First-principles data

ordered GeS0.25Se0.75 (Pm), uniaxially strained by +1% along [010]; PBE0; computed band gap Eg 2.3 eV; vs experiment: GeS0.25Se0.75 (alloy, Pnma): band gap 1.27 eV (nanostructure, diffuse reflectance)
C10H10I4N2Zn (P21/c); r2SCAN+D3(BJ) (remark: doubtful); hole effective mass (harmonic mean over directions) 6.942 m_e
SnTiF6 (Fm-3m); SevenNet-0 (machine-learned potential) (remark: without LO-TO splitting); maximum zone-center phonon frequency (no LO-TO splitting) 534 cm-1
PdIn2 (Fm-3m); r²SCAN; heat of formation -0.5 eV atom⁻¹
Y2CoWO6 (R-3), magnetic moments reversed on every other (10-11) plane; r²SCAN; net magnetic moment μ 0.1 μB per atom
Ta2ZnC (R-3m); r²SCAN; bulk elastic modulus 195 GPa
ZnTeSe2 (C2/m), lattice fixed to that of HgTeSe2; HSE06+D3(BJ); computed Eg (direct) 0.794 eV
Sr3HfGeO7 (I4mm); r²SCAN; D_calc 6.402 g cm⁻³; average nearest-neighbor distance 2.101 Å; cell parameter a 4.006 Å; lattice parameter c 20.23 Å; mean Ge-site bond distance (CN = 6) 1.950 Å
Mo3VSe3Te5 (P3m1), pressurized to 3 GPa; PBEsol+DMFT; largest long-lived d-shell local moment in the paramagnetic state 0.697 μB; largest equal-time local magnetic moment of any d shell 1.952 μB; QP mass enhancement 1.665
ScZnGaO4 (R3m), ε_biax = +2.4% in the (0001) plane; SCAN; computed band gap Eg 2.9 eV
Rb2SiH6 (Fm-3m), ε_biax = -3% in the (111) plane; AM05; computed Eg (direct) 2.522 eV
PtNi2In4 (R-3m); AM05; average DOS within approximately ±0.2 eV of the Fermi level 0.570 states/eV per atom